## Al3Ga5PSb7 (Pmm2)
DFT (r2SCAN) results
volume: 27.9 Å³/atom

## corundum-type In2S3
DFT (PBEsol) results
volume: 22.0 Å³/atom
lab value: volume 21.83 Å³/atom (diffraction)

## Ag3PS4 (I-42m), -3% biaxial strain in the (001) plane
hybrid DFT (HSE06) results
volume: 21.6 Å³/atom
lab value: unstrained Ag3PS4 (Pmn21): volume 21.32 Å³/atom (diffraction)

## Co4CuSe8 (F-43m), -1.2% uniaxial strain along [001]
DFT (r2SCAN) results
volume: 18.5 Å³/atom

## ErHS (P-6m2)
DFT (r2SCAN) results
volume: 14.6 Å³/atom

## C3Si2Ti (Cmc2_1)
PET-OMat-S (machine-learned potential) results
volume: 11.3 Å³/atom

## K3NiO2 (P4_2/mnm), -3% biaxial strain in the (110) plane
DFT (PBEsol) results
volume: 19.9 Å³/atom
lab value: unstrained K3NiO2 (P41212): volume 21.34 Å³/atom (diffraction)

## C7Ge8Pb (P3m1)
rev-vdW-DF2 results
remark: doubtful: the cells may differ in a second way, such as a distortion that only some of them made, so their differences needn't come from the stated change
volume: 14.7 Å³/atom

## NbTe2 (P-6m2), -3% uniaxial strain along [1-100]
HSE06+D3(BJ) results
volume: 23.6 Å³/atom
lab value: unstrained NbTe2 (C2/m): volume 26.20 Å³/atom (diffraction)

## C2CuN3 (Pnma)
DFT (r2SCAN) results
volume: 13.6 Å³/atom

## Ge3Y (Cmcm), +2% biaxial strain in the (100) plane
hybrid DFT (HSE06) results
volume: 21.0 Å³/atom

## HfO8TaTi2 (C2/m)
MACE-MPA-0 (machine-learned potential) results
volume: 11.6 Å³/atom

## Al2LaLi3 (P6/mmm), +0.5% uniaxial strain along [11-20]
DFT (r2SCAN) results
volume: 20.9 Å³/atom

## OTi3Zr (Pm-3m)
vdW-DF2 results
volume: 16.2 Å³/atom

## Co2Pt (Cmcm), spins parallel
DFT (PBEsol) results
volume: 12.1 Å³/atom

## NbPdSi (Pnma), +2.4% biaxial strain in the (010) plane
PET-OMAD-S (machine-learned potential) results
volume: 15.1 Å³/atom

## FeRhTlZr (F-43m)
SCAN results
volume: 16.2 Å³/atom

## O9PbTi4 (C2)
r2SCAN+rVV10 results
volume: 13.5 Å³/atom

## Ba3YZn4 (P4/mmm)
SevenNet-0 (machine-learned potential) results
volume: 31.0 Å³/atom

## CaNi3Si2 (P6/mmm)
BLYP results
volume: 14.8 Å³/atom

## Co5MoSi4 (P4/mmm)
DFT (PBEsol) results
volume: 10.8 Å³/atom

## At2Ca (P-3m1), +3% biaxial strain in the (0001) plane
PET-MAD-S 1.6+D3(BJ) (machine-learned potential) results
volume: 43.5 Å³/atom

## PtRu9 (P-6m2)
BEEF-vdW results
volume: 14.1 Å³/atom

## AlGa4NP4 (R3m), -3% biaxial strain in the (0001) plane
DFT (LDA) results
volume: 17.1 Å³/atom

## Al4FeIr2 (I4/mmm)
BEEF-vdW results
volume: 14.7 Å³/atom

## Ga2GeO5 (Pnnm), at 5 GPa
GFN1-xTB (tight binding) results
remark: doubtful: it relaxed to a cell whose proportions differ from the given one's by over 8%
volume: 12.5 Å³/atom

## ordered ZnTe0.75S0.25 (Amm2)
DFT (PBEsol) results
volume: 26.9 Å³/atom

## C28H24N2O4S4 (P-1), at 2 GPa
rVV10 results
remark: doubtful: the cell isn't fully relaxed
volume: 9.1 Å³/atom
lab value: C28H24N2O4S4 (P-1) at ambient pressure: volume 10.78 Å³/atom (296 K, diffraction)

## CuPtRuTi (Pmmm), at 6 GPa
DFT (r2SCAN) results
volume: 13.4 Å³/atom

## LuSe5 (Cmcm)
rev-vdW-DF2 results
volume: 26.6 Å³/atom

## Al2Ga2Lu (I4/mmm)
DFT (PBEsol) results
volume: 18.2 Å³/atom

## Co4GaY4 (C2/m)
DFT (r2SCAN) results
volume: 18.9 Å³/atom